Calculated properties

Q: What does DFT (PBEsol) give for tetragonal barium aluminum tin oxide BaAl2SnO6 in P4/mmm, No. 123 (at 8 gigapascals) (remark: doubtful)?
A: The DOS near EF (about ±0.2 eV) is 0.128 states/eV per atom.

As measured, BiNbO4 (phase not stated) has a band gap of 2.6 eV.
Q: What does HSEsol give for orthorhombic bismuth niobium oxide BiNbO4 in Cmmm, No. 65?
A: The theoretical band gap Eg is 2.20 eV.

Q: What does DFT (PBE) give for α-quartz GeO2?
A: The relative energy vs. the I-4m2 polymorph is -4.75 meV/atom.

As measured, As2GeZn (I-42d) has a volume of 22.40 Å³/atom (diffraction).
Q: What does DFT (PBE) give for chalcopyrite As2GeZn?
A: The mean atomic volume is 23.5 Å³/atom.